First-principles data

Within PBEsol, SnSi4Ge5 (I-4m2) is found to have a volume of 22.5 Å³/atom.

Within PBEsol, monoclinic Ge7C (Cm, No. 8) is found to have a computed band gap of 0.00 eV.

Within PBEsol, hexagonal AlHf6BSb (P-6, No. 174) (at the lattice parameters of Ti6AlBSb) is found to have a density of states within about 0.2 eV of the Fermi level of 0.621 states/eV per atom.

monoclinic BiPb (C2/m, No. 12) (uniaxial strain ∥ [100]: +1%, transverse dimensions constant) was studied in PBEsol, where its density of states within about 0.2 eV of the Fermi level equals 0.542 states/eV per atom.

Within MACE-MPA-0 (machine-learned potential), trigonal TiZrHfO6 (P3m1, No. 156) is found to have a lowest optical phonon at the zone centre (negative if imaginary) of -90.34 cm⁻¹.

Within r2SCAN, cubic InPdY (F-43m, No. 216) (remark: without LO-TO splitting) is found to have a highest zone-center phonon of 154 cm-1.

ZrGeSi4N8 (Pm) was studied in PET-OMat-S (machine-learned potential), where its formation energy equals -0.94 eV/atom.

orthorhombic CoCu7 (Pmmm, No. 47) (at the lattice parameters of Fe7Co) was studied in PBE, where its density of states within about 0.2 eV of the Fermi level equals 0.544 states/eV per atom, its spin polarisation near the Fermi level equals -39.95 % and its largest spin moment on one atom equals 1.372 μB.

Tl3AsS3 (R3m) was studied in rSCAN (remark: doubtful: it includes the strain energy of another functional's geometry), where its formation energy equals -0.39 eV/atom.

cubic LiH (Fm-3m, No. 225) was studied in PBE+D3 (remark: without LO-TO splitting), where its highest zone-center phonon equals 661 cm-1. As measured, it has a highest zone-centre phonon of 590.4 cm⁻¹ (zone-centre TO phonon).

Within rSCAN, trigonal Ca2PH (P3m1, No. 156) (remark: doubtful) is found to have a hole mass (harmonic mean over directions) of 1.677 m_e.

Within PBE, a two-dimensional crystal of ordered In0.5Ga0.5S0.5Se0.5 (remark: without LO-TO splitting) is found to have a highest zone-center phonon of 286 cm-1.

trigonal ordered Sc0.5Al0.5N (P3m1, No. 156) (at a pressure of 6 GPa) was studied in HSE06, where its computed band gap equals 4.54 eV.

orthorhombic Al2GaYN4 (Pmm2, No. 25) was studied in PET-MAD-S 1.6+D3(BJ) (machine-learned potential), where its formation energy equals -1.15 eV/atom.

L12 Al3Sc was studied in PBE, where its bulk modulus equals 87 GPa. When Al3Sc (Pm-3m) is measured, the bulk modulus is 91.5 GPa (L12 ordered cubic, 298 K).

Within r2SCAN, monoclinic SbAl5PAs5 (Cm, No. 8) is found to have a mean distance from the Sb site to its 4 nearest neighbours of 2.765 Å.

Within r2SCAN, cubic ZnAuNiCu (F-43m, No. 216) (at the lattice parameters of PdNiAuZn) is found to have a density of states within about 0.2 eV of the Fermi level of 0.446 states/eV per atom, a mean Fermi velocity of 7.558 10⁵ m/s and a largest spin moment on one atom of 0.000 μB.

Sr2CaTeO6 (C2/m) was studied in PBE0@PBE, where its computed band gap equals 5.96 eV. When Sr2CaTeO6 (monoclinic double perovskite, P21/c) is measured, the band gap is 3.75 eV (ceramic, UV-vis diffuse reflectance).

trigonal Fe2Mn (P-3m1, No. 164) (+1.5% biaxial strain parallel to (0001), zero out-of-plane strain) was studied in LDA, where its magnetic moment equals 1.65 μB/atom.

monoclinic SnSi5 (C2/m, No. 12) was studied in GFN1-xTB (tight binding), where its elastic Debye temperature equals 400.9 K.

orthorhombic ordered PbTi0.5Hf0.5O3 (Pmm2, No. 25) (-1% biaxial strain parallel to (001)) was studied in PBE (remark: doubtful), where its hole mass (harmonic mean over directions) equals 0.476 m_e.

BaAlBO3F2 (P-62c) was studied in PBEsol0, where its computed smallest direct gap equals 9.068 eV. In experiments on it, the optical gap is 7.52 eV (UV absorption edge).

Within SevenNet-0 (machine-learned potential), rhombohedral Fe2BiTiO6 (R3, No. 146) (remark: not the ground state) is found to have a volume of 12.1 Å³/atom.

Within PBEsol, monoclinic TaTiC2 (C2/m, No. 12) (+2.25% [001] uniaxial strain) is found to have a density of states within about 0.2 eV of the Fermi level of 0.289 states/eV per atom, an energy relative to the unstrained cell of 7.883 meV/atom and a uniaxial stress, positive in tension of 11.11 GPa.